{"compound": "β-Sn3N4", "space_group": "P63/m", "system": "(0001) surface, 6.9 Å film", "method": "PBE", "calculated smallest direct gap [eV]": 0.270, "experimental value": "bulk Sn3N4 (γ, spinel, Fd-3m): band gap = 1.55 eV"}
{"compound": "CaSO4", "space_group": "F-43m", "system": "(110) surface, 6.0 Å film", "method": "PBEsol+D3(BJ)", "calculated smallest direct gap [eV]": 5.404}
{"compound": "wurtzite CdTe", "space_group": "P63mc", "system": "(11-20) surface, 11.5 Å film", "method": "HSE06@PBE", "calculated smallest direct gap [eV]": 2.213, "experimental value": "CdTe (wurtzite, P63mc): band gap = 1.53 eV (nanostructure, micro-photoluminescence)"}
{"compound": "InTaS2Se2", "space_group": "Pm", "system": "sheet, 1 layer", "method": "HSE06", "calculated smallest direct gap [eV]": 0.831}
{"compound": "LaSi2TaO8", "space_group": "I-4m2", "system": "(100) face, 3.4 Å film", "method": "HSE06", "calculated smallest direct gap [eV]": 3.275}
{"compound": "LiCuH2", "space_group": "I-42d", "method": "HSE06", "calculated smallest direct gap [eV]": 3.759}
{"compound": "silicon dioxide", "space_group": "Cc", "system": "(010) face, 13.2 Å film", "method": "HSE06@PBE", "calculated smallest direct gap [eV]": 3.500, "experimental value": "bulk SiO2 (P42/mnm): optical gap = 8.75 eV (single crystal, 290 K, optical absorption threshold)"}
{"compound": "SrZn2N2", "space_group": "P-3m1", "system": "(11-20) face, 3.6 Å film", "method": "PBE", "calculated smallest direct gap [eV]": 0.487, "experimental value": "bulk SrZn2N2 (P-3m1): band gap = 1.6 eV (powder)"}
{"compound": "ordered Sn0.5Ge0.5O2", "space_group": "Cmmm", "method": "PBE", "calculated smallest direct gap [eV]": 0.708}
{"compound": "aluminum tribromide", "space_group": "C2/m", "method": "PBE+D3(BJ)", "calculated smallest direct gap [eV]": 3.682}
{"compound": "SrSbSe3", "space_group": "R-3", "system": "two-dimensional (2D) nanosheet, 1 layer", "method": "PBE+D3(BJ)", "calculated smallest direct gap [eV]": 1.572}
{"compound": "bismuth telluride iodide", "space_group": "P6_3mc", "system": "two-dimensional (2D) nanosheet, 4 layers", "method": "r2SCAN+D3(BJ)", "calculated smallest direct gap [eV]": 0.777, "experimental value": "bulk BiTeI (P-3m1): band gap = 0.38 eV"}
{"compound": "ordered In0.5Ga0.5P", "space_group": "P3m1", "system": "(11-20) face, 8.0 Å film", "method": "HSE06@PBE", "calculated smallest direct gap [eV]": 2.513, "experimental value": "bulk In0.5Ga0.5P (alloy, F-43m): band gap = 1.9 eV (298 K, direct, random alloy (disordered Ga/In))"}
{"compound": "GaAl2P3", "space_group": "Imm2", "system": "(010) face, 11.6 Å film", "method": "HSE06@PBE", "calculated smallest direct gap [eV]": 2.519}
{"compound": "beryllium telluride", "space_group": "F-43m", "system": "(110) face, 5.9 Å film", "method": "revPBE", "calculated smallest direct gap [eV]": 1.700, "experimental value": "bulk BeTe (F-43m): smallest direct gap = 4.1 eV (298 K)"}
{"compound": "Ti2N2O", "space_group": "Cmc2_1", "method": "HSE06", "calculated smallest direct gap [eV]": 3.287}
{"compound": "lanthanum copper oxyselenide", "space_group": "P4/nmm", "system": "(100) face, 6.0 Å film", "method": "HSE06", "calculated smallest direct gap [eV]": 1.872, "experimental value": "bulk LaCuOSe (P4/nmm): band gap = 2.82 eV"}
{"compound": "ordered Mg0.5Zn0.5O", "space_group": "Pmn2_1", "method": "HSE06@PBE", "calculated smallest direct gap [eV]": 3.659, "experimental value": "Mg0.5Zn0.5O (alloy, P63mc): band gap = 4.5 eV (film)"}
{"compound": "HfSn2S6", "space_group": "C2/m", "system": "two-dimensional (2D) nanosheet, 2 layers", "method": "HSE06@PBE", "calculated smallest direct gap [eV]": 2.327}
{"compound": "CuPt-ordered InSb0.5As0.5", "system": "(11-20) face, 9.1 Å film", "method": "HSE06+D3(BJ)", "calculated smallest direct gap [eV]": 1.215, "experimental value": "InSb0.5As0.5 (alloy, zinc blende, F-43m): band gap = 0.11 eV (film, 5 K, magneto-infrared transmission)"}
{"compound": "BaPbSSe", "space_group": "R3m", "system": "(11-20) face, 9.0 Å film", "method": "HSE06@PBE", "calculated smallest direct gap [eV]": 2.741}
{"compound": "zinc-blende mercuric selenide", "space_group": "F-43m", "system": "(110) face, 4.4 Å film", "method": "HSE06", "calculated smallest direct gap [eV]": 1.890, "experimental value": "bulk HgSe (F-43m): band gap = 0.0 eV (zero-gap material)"}
{"compound": "hexagonal indium(III) nitride", "system": "(11-20) face, 9.0 Å film", "method": "PBEsol+D3", "calculated smallest direct gap [eV]": 0.564, "experimental value": "bulk InN (P63mc): band gap = 0.68 eV (300 K, direct)"}
{"compound": "NaBiS2", "space_group": "R-3m", "system": "(11-20) surface, 6.0 Å film", "method": "PBE", "calculated smallest direct gap [eV]": 0.517, "experimental value": "NaBiS2 (alloy, Fm-3m): band gap = 1.4 eV (nanostructure, optical absorption)"}
{"compound": "LiCuHf2Se5", "space_group": "Cmcm", "system": "sheet, 1 layer", "method": "PBE+D3(BJ)", "calculated smallest direct gap [eV]": 0.393}
{"compound": "aluminum antimonide", "system": "slab model of the (11-20) surface, about 11 Å thick", "method": "HSE06", "calculated smallest direct gap [eV]": 1.942}
{"compound": "rhombohedral bismuth(III) telluride", "space_group": "R-3m", "system": "two-dimensional (2D) nanosheet, 1 layer", "method": "PBEsol+D3(BJ)", "calculated smallest direct gap [eV]": 1.252, "experimental value": "bulk Bi2Te3 (R-3m): smallest direct gap = 0.18 eV"}
{"compound": "bismuth telluride chloride", "space_group": "P6_3mc", "method": "HSE06@PBE", "calculated smallest direct gap [eV]": 1.771, "experimental value": "band gap = 0.7 eV (polar hexagonal layered, optical spectroscopy)"}
{"compound": "InGa2P2As", "system": "(100) film, about 8 Å thick (on the ordered crystal's own axes), with Sb for the outermost As", "method": "SCAN", "calculated smallest direct gap [eV]": 1.475}
{"compound": "ordered CdSe0.5Te0.5", "space_group": "P3m1", "system": "(11-20) face, 6.7 Å film", "method": "HSE06@PBE", "calculated smallest direct gap [eV]": 2.441}
{"compound": "zinc-blende indium(III) phosphide", "space_group": "F-43m", "system": "(110) face, 8.4 Å film", "method": "HSE06@PBE", "calculated smallest direct gap [eV]": 1.826, "experimental value": "bulk InP (F-43m): band gap = 1.34 eV (298 K)"}
{"compound": "BaHgO2", "space_group": "R-3m", "system": "(11-20) face, 8.4 Å film", "method": "PBE", "calculated smallest direct gap [eV]": 2.479}